crystal & space group & theory & remark & formation energy per atom [eV atom⁻¹] & experiment \\
\hline
PbGe7 & R3 & vdW-DF3-opt1 & doubtful: it includes the strain energy of another functional's geometry & 0.19 & - \\
MgTi2Pt2 & Immm, No. 71 & DFT-HSE06 & doubtful: it includes the strain energy of another functional's geometry & -0.80 & - \\
stibnite-type Bi2S3 & - & r²SCAN+D4 & doubtful: it includes the strain energy of another functional's geometry & -0.51 & formation enthalpy = -143.1 kJ/mol (bismuthinite) \\
MgCdHg2Se4 & I-42m, No. 121 & MS-B86bl & doubtful: it includes the strain energy of another functional's geometry & -0.54 & - \\
Mg3Hg3Se2S4 & Cm, No. 8 & OFR2 & doubtful: it includes the strain energy of another functional's geometry & -0.80 & - \\
V3TiC4 & Cmmm & DFT-HSE06 & - & -0.69 & - \\
ScInN2 & Amm2 & DFT-r2SCAN & - & -1.02 & - \\
Li2ZnBr4 & P-42m, No. 111 & SG4 & - & -1.27 & - \\
MgScPdNi & F-43m, No. 216 & vdW-DF-cx & - & -0.57 & - \\
Ti5Te & C2/m & SOGGA & - & -0.27 & - \\
YRuCu & Imma, No. 74 & DFT-HSE06 & - & -0.30 & - \\
HfRuI2Br4 & C2/m, No. 12 & TM & doubtful: it includes the strain energy of another functional's geometry & -1.07 & - \\
Ag2HgSnS2Se2 & Fmm2, No. 42 & optB88-vdW & - & -0.26 & - \\
Zn2Si & Fm-3m, No. 225 & DFT-HSE06 & - & 0.12 & - \\
Co2NiAl3 & P4/mmm & TPSS & doubtful: it includes the strain energy of another functional's geometry & -0.62 & - \\
Mn5NiSn2N2 & I4/mmm, No. 139 & WC & doubtful: it includes the strain energy of another functional's geometry & -0.21 & - \\
VCu4 & C2/m, No. 12 & DFT-PBEsol & not the ground state & 0.13 & - \\
BaPdSb & P-6m2, No. 187 & AM05 & - & -0.87 & - \\
PbSn3Se4 & Cmmm & MACE-MPA-0 (machine-learned potential) & - & -0.47 & - \\
Cd2SePo & I-42d & DFT-PBEsol & - & -0.36 & - \\
Cs2HgBr & Cmcm & DFT (LDA) & doubtful: it includes the strain energy of another functional's geometry & -1.09 & - \\
CdI2-type SiS2 & - & HSE06+D3(BJ) & doubtful: it includes the strain energy of another functional's geometry & -0.79 & SiS2 (Ibam): formation enthalpy = -250 kJ/mol, or -0.88 eV/atom (298 K, thermochemical tables) \\
Ti4TaPd3 & P4/mmm, No. 123 & DFT (LDA) & doubtful: it includes the strain energy of another functional's geometry & -0.40 & - \\
Zn2Hg2SeS3 & P1, No. 1 & DFT-HSE06 & - & -0.51 & - \\
Ga4P2BiSb & P-4m2 & PET-OMAD-S (machine-learned potential) & - & -0.14 & - \\
ZrTa2AlC2 & P6_3mc, No. 186 & DFT-r2SCAN & - & -0.75 & - \\
NaAgMgSiTe4 & I-4, No. 82 & PET-OMat-S (machine-learned potential) & - & -0.45 & - \\
Mg2BiS & R-3m & r²SCAN+rVV10 & - & -0.90 & - \\
CuNCO & Cmcm, No. 63 & vdW-DF2 & doubtful: it relaxed to a cell whose proportions differ from the given one's by over 8% & 0.15 & - \\
Pb3ZnSSe3 & Amm2 & r²SCAN+rVV10+SOC & - & -0.54 & - \\
Ti2NbAl9 & Fmmm & r²SCAN+rVV10 & doubtful: it includes the strain energy of another functional's geometry & -0.45 & - \\
IrRhZnGa & F-43m, No. 216 & RPA@r²SCAN & - & -0.54 & - \\